Computed values

[rVV10] C₁₀H₁₄N₄NiO₁₀ (P-1): calculated band-gap energy = 1.86 eV
[HSE] Rb₂TiBrCl₅ (I4mm): calculated band-gap energy = 3.18 eV
[HISS] C3H3BrN2O3 (P21/m), -1% biaxial strain in the (001) plane: calculated band-gap energy = 4.65 eV
[GGA-PBEsol] BeSe₂ (beryllium selenide) (Pnnm), P = 4 GPa: calculated band-gap energy = 0.00 eV
[mBEEF] SrHOBr (P6₃mc), fixed SrHOCl cell: calculated band-gap energy = 6.04 eV
[HSE06@PBE] CdSn₃O₄ (cadmium tin oxide) (P4mm): calculated band-gap energy = 0.88 eV
[LDA] Cu₂CdGeSeS₃ (Cm), Cm site ordering, fraction of unlike pairs = 67%: calculated band-gap energy = 0.19 eV
[HSE] AgSeO2F (P21/m), on the lattice of NaSeO2F: calculated band-gap energy = 3.97 eV
[HSE] BaSn5 (P6/mmm): calculated band-gap energy = 0.00 eV; vs lab value: band gap = 0 eV (a metal, no gap)
[HSE] Al-W-Ni compound Al₂W₃Ni (C2), P = 8 GPa: calculated band-gap energy = 0.00 eV
[AM05] Ti₄AlCN₂ (P-6m2): calculated band-gap energy = 0.00 eV
[GGA-PBEsol] Mn3Al2Si (Cmmm): calculated band-gap energy = 0.00 eV
[HSE] Mn-Co-Ni compound Mn₅CoNi (R3m), (0001) in-plane biaxial strain of +2%, no out-of-plane cell relaxation: calculated band-gap energy = 0.00 eV
[LDA] TiS (P63/mmc), at 3 GPa: calculated band-gap energy = 0.00 eV
[GGA-PBEsol] Sc-Ti-Mn-Pt compound Sc₄TiMnPt₆ (P-3m1): calculated band-gap energy = 0.00 eV
[r²SCAN] davemaoite (CaSiO₃) (Pm-3m), -3% axial strain in the [001] direction: calculated band-gap energy = 4.95 eV
[GGA-PBEsol] Ir-Cu-Zn compound Ir₃Cu₂Zn₃ (Immm): calculated band-gap energy = 0.00 eV
[LDA] Ti-Pt compound Ti₅Pt (Cmmm), +1% axial strain in the [010] direction: calculated band-gap energy = 0.00 eV
[r2SCAN+D3(BJ)-ATM] C₁₂H₁₂S₄ (P2₁/c), P = 0.5 GPa: calculated band-gap energy = 1.52 eV
[HSE] Er-Mg-La compound ErMg₂La (Fm-3m): calculated band-gap energy = 0.00 eV
[DD-r2SCANH] Rb₂TeO₂F₄ (I4/m), -1.5% axial strain in the [100] direction: calculated band-gap energy = 8.72 eV
[PBEsol+DMFT] MoRu4Co3 (Cmm2), at 3 GPa: calculated band-gap energy = 0.00 eV
[GGA-PBEsol] Cu6MoO8 (Pm-3): calculated band-gap energy = 0.00 eV
[HSE] Sr₂Mg₂ZnHg₃Si₄ (Cm), Cm site ordering, fraction of unlike pairs = 50%: calculated band-gap energy = 0.00 eV